First-principles data

## face-centered cubic Ni
DFT-PBEsol results
elastic stiffness coefficient c<sub>12</sub>: 186.3 GPa
elastic stiffness coefficient c<sub>44</sub>: 148.9 GPa
largest local magnetic moment (spin contribution): 0.637 Bohr magnetons
lab value: C12 147.3 GPa (single crystal, 293 K, adiabatic), C44 124.2 GPa (single crystal, 298 K), ordered moment 0.62 μB (for Ni, neutron scattering)

## fcc Co
DFT-PBE results
elastic stiffness coefficient c<sub>12</sub>: 180.3 GPa
elastic stiffness coefficient c<sub>44</sub>: 140.6 GPa
largest local magnetic moment (spin contribution): 1.688 Bohr magnetons
lab value: C12 160 GPa (298 K), C44 92 GPa (298 K); Co (cubic close-packed (fcc), nanocrystalline, Fm-3m): ordered moment 1.8 μB (film, 21.6 nm, for Co, 300 K, SQUID magnetometry)

## Fe in Fm-3m
DFT-PBEsol results
remark: doubtful
elastic stiffness coefficient c<sub>12</sub>: 220.3 GPa
largest local magnetic moment (spin contribution): 0.416 Bohr magnetons
lab value: Fe (fcc, Fm-3m): ordered moment 0.7 μB (for Fe, metastable fcc phase)